DFT results

| Formula | Symmetry | Case | experiment | Theory | Remark | Result |
|---|---|---|---|---|---|---|
| ordered MgTe<sub>0.5</sub>Se<sub>0.5</sub> | P4/nmm | 2 + 2 superlattice | - | PBE | - | density 4.433 g/cm³; mean distance to the nearest neighbour 2.739 Å; lattice constant a 4.082 Å; lattice constant c 11.47 Å; mean distance from Se to its 6 nearest neighbours 2.823 Å; mean distance from Te to its 6 nearest neighbours 2.942 Å |
| ZrHfTiPdSi4 | Pm | 1 + 1 superlattice | - | TPSS | - | density of states within about 0.4 eV of the Fermi level 0.512 states/eV per atom |
| cubic perovskite CsCdBr3 | Pm-3m | - | volume = 30.28 Å³/atom (diffraction) | r²SCAN | - | volume 34.1 Å³/atom |
| AlInB<sub>4</sub>P<sub>4</sub>As<sub>2</sub> | P-4m2 | 2 + 2 superlattice | - | PW91 | doubtful: the gap is so narrow that the bands may be crossed or inverted | calculated band gap 0.14 eV |
| MoSeTe | P-6m2 | - | - | MACE-MPA-0+D3(BJ) (machine-learned potential) | - | shear modulus (Hill average) 26.38 GPa; Young's modulus (Hill average) 66.94 GPa; elastic constant C11 134.0 GPa; elastic constant C12 33.78 GPa; elastic constant C13 19.25 GPa; elastic constant C33 59.70 GPa |
| ordered EuS<sub>0.5</sub>Te<sub>0.5</sub> | P4/mmm | - | - | PET-OMat-S (machine-learned potential) | - | formation energy -1.84 eV/atom |
| face-centered cubic Ti | - | - | Ti (P63/mmc): plasma energy = 2.52 eV (Drude fit by eye to infrared optical constants) | vdW-DF-cx | - | density of states within about 0.4 eV of the Fermi level 1.602 states/eV per atom; Drude plasma energy (mean over directions) 6.086 eV; resistivity times mean free path, ρλ (mean over directions) 5.245 10⁻¹⁶ Ω m² |
| TaNbSi<sub>2</sub>C<sub>4</sub> | P3m1 | 2 + 2 superlattice | - | PBEsol | - | density of states within about 0.4 eV of the Fermi level 0.368 states/eV per atom |
| Co2Ni2Si3Ge | Pm | 1 + 1 superlattice | - | SevenNet-l3i5 (machine-learned potential) | - | bulk modulus 170 GPa |
| SnZnTe2 | - | sheet, two layers, turned 180°, Te over a hollow | - | PET-OMat-S+D3(BJ) (machine-learned potential) | - | binding energy of the two layers 0.392 J/m² |
| Cd2MnNiS4 | P3m1 | 2 + 2 superlattice | - | PBE | - | net magnetic moment 0.79 μB/atom |
| IrO2 | - | sheet | - | LDA (VWN) | - | density of states within about 0.2 eV of the Fermi level 0.856 states/eV per atom |